First-principles data

Cs2AcScTe4 [P2/m] by r2SCAN+rVV10 => energy spacing of the two uppermost valence bands 0.00 eV
MnTiTe₄ [P3̄m1] by r2SCAN+rVV10 => magnetization 0.22 T, spin polarisation P(EF) 56 %
C₄H₆Ag₂F₆O₇S₂ [P1̄] by r2SCAN+rVV10 => pressure derivative of the band gap 24.2 meV/GPa, computed change in band gap per unit volumetric strain -0.44 eV, computed direct band gap deformation potential ∂Eg,dir/∂ln V -0.20 eV, bulk modulus of elasticity 18.1 GPa
La₂Co [P1̄] by DFT-r2SCAN => cell volume per atom 29.0 Å³/atom
Ti₂NbIr₅ [Pbam] by DFT-r2SCAN => g(EF) 0.52 per eV per atom
Ca3(PO4)2 [R-3m] by DFT-r2SCAN => pressure derivative of the band gap 32.0 meV/GPa, computed change in band gap per unit volumetric strain -3.59 eV, computed direct band gap deformation potential ∂Eg,dir/∂ln V -3.59 eV, bulk modulus of elasticity 112 GPa [experiment: bulk modulus = 100.2 GPa (powder, 300 K, synchrotron XRD in diamond-anvil cell to 40 GPa)]
BiSc₆Se₂S₃ [C2/m] by DFT-r2SCAN => L* value 67, color coordinate a* 3, CIELAB b* 8, chroma (C*ab) 9
VWPt₆ [P6̄m2] by DFT-r2SCAN => magnetic moment 0.00 μB/atom
WMnCo₂ [Fm3̄m] by DFT-r2SCAN => tungsten site moment 0.04 μB, manganese site moment 3.52 μB, cobalt site moment 1.60 μB
FrAgCu₂Cl₄ [I222] by r2SCAN+rVV10 => cell volume per atom 28.6 Å³/atom
MoFe2P12 [Pbcn], 57Fe Mössbauer spectrum by DFT-r2SCAN => isomer shift at Fe nuclei relative to bcc Fe -0.02 mm/s, quadrupole splitting ΔEQ of Fe 0.48 mm/s, electric field gradient (EFG) Vzz at iron nuclei 2.87 ×10²¹ V/m², quadrupole asymmetry parameter for iron 0.13
SrCr2F6 [C2/m] by r2SCAN+U => elastic modulus c44 34.2 GPa, elastic modulus c55 29.7 GPa, elastic modulus c66 7.3 GPa, elastic modulus c15 8.0 GPa, elastic modulus c25 -10.4 GPa, elastic modulus c35 6.1 GPa